{"formula": "barium hydride", "sg": "Pnma", "experimental value": "volume 18.54 Å³/atom (diffraction)", "xc": "PW91", "volume [A^3/atom]": 18.6}
{"formula": "NaTl-type NaIn", "experimental value": "volume 24.63 Å³/atom (diffraction)", "xc": "DFT (PBE)", "volume [A^3/atom]": 25.7}
{"formula": "anti-CdI2-type tantalum hemicarbide", "case": "under biaxial strain of +1% in the (0001) plane", "experimental value": "unstrained Ta2C (P-3m1): volume 13.77 Å³/atom (293 K, diffraction)", "xc": "DFT (PBE)", "volume [A^3/atom]": 14.1}
{"formula": "zinc-blende indium phosphide", "experimental value": "volume 25.41 Å³/atom (diffraction)", "xc": "PET-OMat-S+D3(BJ) (machine-learned potential)", "volume [A^3/atom]": 25.6}
{"formula": "TiWRh2", "sg": "P4/mmm", "case": "under biaxial strain of +0.8% in the (001) plane", "xc": "DFT (PBE)", "volume [A^3/atom]": 15.1}
{"formula": "lanthanum lutetium oxide", "sg": "P3m1", "case": "pressurized to 16 GPa", "xc": "DFT (PBE)", "volume [A^3/atom]": 13.2}
{"formula": "Zr2V3W4Mo", "sg": "Cmm2", "xc": "r2SCAN meta-GGA", "volume [A^3/atom]": 16.1}
{"formula": "tantalum disulfide", "sg": "Pa-3", "experimental value": "TaS2 (Fmm2): volume 35.06 Å³/atom (diffraction)", "xc": "r2SCAN meta-GGA", "volume [A^3/atom]": 18.6}
{"formula": "MgCu2TiTe4", "sg": "I-4", "xc": "PET-MAD-S 1.6 (machine-learned potential)", "volume [A^3/atom]": 28.7}
{"formula": "anatase titanium dioxide", "sg": "I41/amd", "experimental value": "volume 11.35 Å³/atom (298 K, diffraction)", "xc": "CHGNet 0.3.0 (machine-learned potential)", "volume [A^3/atom]": 11.7}
{"formula": "GaAl5N5P", "sg": "P3m1", "xc": "PET-OMAD-S (machine-learned potential)", "volume [A^3/atom]": 11.8}
{"formula": "TiTaGeSi3", "sg": "C2", "case": "pressurized to 6 GPa", "xc": "DFT (PBE)", "volume [A^3/atom]": 14.4}
{"formula": "Pd3NiGe2Si2", "sg": "Pm", "xc": "DFT (PBE)", "volume [A^3/atom]": 15.2}
{"formula": "TiSi", "sg": "Cmmm", "case": "+1.5% biaxial strain in the (001) plane", "xc": "DFT (PBEsol)", "volume [A^3/atom]": 14.5}
{"formula": "CoCuIn2", "sg": "P4/mmm", "xc": "DFT (PBEsol)", "remark": "not the ground state", "volume [A^3/atom]": 15.5}
{"formula": "hafnium carbide", "sg": "R3m", "xc": "DFT (PBEsol)", "volume [A^3/atom]": 15.4}